Calculated properties

Task: estimate the GGA-PBEsol result for Zn3Sb2 in Pn-3m.
Answer: V/N 24 A^3/atom

Q: What does PBE+D3 give for BaAgAs in P63/mmc?
A: The V/N is 27 A^3/atom.
When it is measured, the volume is 27.32 Å³/atom (diffraction).

Task: estimate the GGA-PBE result for tetragonal BaCoSnS<sub>4</sub> in I-4.
Answer: V/N 28 A^3/atom

Task: estimate the GGA-PBEsol result for cubic KAgWCl<sub>6</sub> in F-43m.
Answer: V/N 24 A^3/atom

Task: estimate the GGA-PBEsol result for Ru5Ni in P-6m2.
Answer: V/N 13 A^3/atom

Task: estimate the GGA-PBE result for cubic PdSe<sub>2</sub>.
Answer: V/N 21 A^3/atom
In the lab, PdSe2 (Pbca) shows a volume of 21.20 Å³/atom (diffraction).

Q: What does BLYP give for FeCo3 in Cmmm (+2.25% uniaxial strain along [001])?
A: The V/N is 12 A^3/atom.

Q: What does r²SCAN give for orthorhombic CsLi<sub>2</sub>Cl<sub>3</sub> in Cmcm?
A: The V/N is 27 A^3/atom.

Q: What does PET-OMAD-S (machine-learned potential) give for Ni4B3 in C2/c (+3% biaxial strain in the (100) plane)?
A: The V/N is 9 A^3/atom.
Experiment gives unstrained Ni4B3 (C2/c) a volume of 8.52 Å³/atom (diffraction).

Task: estimate the revTPSS result for cubic ScAg<sub>2</sub>Mg in Fm-3m.
Answer: V/N 19 A^3/atom

Q: What does PET-MAD-S 1.6 (machine-learned potential) give for monoclinic Ta<sub>3</sub>VO<sub>10</sub> in Pm?
A: The V/N is 13 A^3/atom.

Task: estimate the PET-OMat-S (machine-learned potential) result for orthorhombic SrZrSi<sub>2</sub> in Amm2 ((001) biaxial strain, ε = +1%).
Answer: V/N 23 A^3/atom

Task: estimate the rSCAN result for orthorhombic GaTa in Cmmm (-3% uniaxial strain parallel to [010]).
Answer: V/N 16 A^3/atom

Task: estimate the GGA-PBEsol result for cubic AlN in Fm-3m.
Answer: V/N 8 A^3/atom
When AlN (P63mc) is measured, the volume is 10.43 Å³/atom (diffraction).

Q: What does r²SCAN give for Ga3AlIn2N6 in P31m (-3% uniaxial strain along [1-100])?
A: The V/N is 12 A^3/atom.

Task: estimate the GGA-PBE result for orthorhombic ordered Hf<sub>0.75</sub>Zr<sub>0.25</sub>O<sub>2</sub> in Amm2.
Answer: V/N 11 A^3/atom